Calculated properties

fluorite-type CoSi2 (+1.6% biaxial strain in the (001) plane) was studied in DFT-PBEsol (remark: without LO-TO splitting), where its ω_max(Γ) equals 358 1/cm.
Within rev-vdW-DF2, monoclinic HfSSe (C2/m, #12) (+1.2% shear strain between [010] and [100]) (remark: without LO-TO splitting) is found to have an ω_max(Γ) of 305 1/cm.
HfZrN2 (P4/mmm) (-2% biaxial strain in the (001) plane) was studied in PET-MAD-S 1.6 (machine-learned potential) (remark: without LO-TO splitting), where its ω_max(Γ) equals 545 1/cm.
HgZnSSe (R3m) (-3.6% uniaxial strain along [0001], other dimensions held) was studied in DFT-PBEsol (remark: without LO-TO splitting), where its ω_max(Γ) equals 286 1/cm.
Within DFT-r2SCAN, tetragonal AlPt2 (I4/mmm, #139) (remark: without LO-TO splitting) is found to have an ω_max(Γ) of 353 1/cm.
orthorhombic Al4TaW (Imma, #74) was studied in MACE-MPA-0 (machine-learned potential) (remark: without LO-TO splitting), where its ω_max(Γ) equals 346 1/cm.
Within PBE+D3(BJ), rhombohedral BiSbSe2Te (R3m, #160) (remark: without LO-TO splitting) is found to have an ω_max(Γ) of 181 1/cm. As measured, it has a highest zone-centre phonon of 186.6 cm⁻¹ (5 K, polarised Raman scattering).
ScGaAl4N6 (Cm) was studied in PET-MAD-S 1.6 (machine-learned potential) (remark: without LO-TO splitting), where its ω_max(Γ) equals 790 1/cm.
Mg4CdO5 (Immm) (at 8 GPa) was studied in DFT-PBEsol (remark: without LO-TO splitting), where its ω_max(Γ) equals 639 1/cm.
Within PET-OMAD-S (machine-learned potential), rhombohedral Au5Sb (R32, #155) (remark: without LO-TO splitting) is found to have an ω_max(Γ) of 129 1/cm.
B2 ZnZr was studied in PET-OMat-S (machine-learned potential) (remark: without LO-TO splitting), where its ω_max(Γ) equals 172 1/cm.
Within PBE+D3(BJ), TiS2 (P-3m1) (remark: without LO-TO splitting) is found to have an ω_max(Γ) of 384 1/cm.